Sc7Ge2Te2 (Imm2, No. 44), (0 1 0) surface, t_film = 6.9 Å
functional: BEEF-vdW
work function: 4.07 eV

ZnRhSr (P4/nmm, No. 129), (1 0 0) surface, t_film = 11.2 Å
functional: GGA-PBEsol
work function: 3.06 eV

In2Sc3Mg, film, in (110) orientation,, thickness ~8 Å, Al replacing the outermost In atoms
functional: LDA
work function: 3.98 eV

Zn2AgAu2Sr (P-3m1, No. 164), (10-10) surface, t_film = 15.4 Å
functional: r²SCAN
work function: 4.10 eV

Hf2Si (P-62m, No. 189), (10-10) surface, t_film = 18.8 Å
functional: v2-sregTM
work function: 3.98 eV

GaMnMoC (P-3m1, No. 164), (11-20) surface, t_film = 5.9 Å
functional: HSE
work function: 4.00 eV

Mn2B (Fddd, No. 70), (0 1 0) surface, t_film = 5.3 Å
functional: GGA-PBEsol
remark: doubtful
work function: 4.24 eV

NbNiGe2 (P4/nmm, No. 129), (1 0 1) surface, t_film = 10.1 Å
functional: HSE
remark: doubtful
work function: 4.85 eV

PtMo (P4/mmm, No. 123), (1 0 1) surface, t_film = 9.0 Å
functional: BEEF-vdW
work function: 5.18 eV

NpB12 (Fm-3m), (001) surface, 3.7 Å film
functional: PBEsol+SOC
work function: 5.83 eV

PtTe2 (C2/m, No. 12), atomically thin sheet, 3L
functional: LDA
work function: 4.74 eV
experimental value: PtTe2 (1T, P-3m1): work function 4.65 eV (single crystal, (001) face, ultraviolet photoelectron spectroscopy)

Ga2Ni2YMg (P-3m1, No. 164), (10-10) surface, t_film = 14.4 Å
functional: GGA-PBEsol
work function: 4.44 eV